Simulation summary

| formula | symmetry | case | theory | result | experiment |
|---|---|---|---|---|---|
| hcp lutecium | - | [0001] axis strained uniaxially by -2.25% | PBE | atomic volume 28.6 Å^3/atom | unstrained Lu (P63/mmc): volume 29.69 Å³/atom (diffraction) |
| cubic TiNi₅ | F-43m | in the unit cell of ZrNi₅ | PBE | DOS near EF (about ±0.2 eV) 1.120 states/eV per atom | - |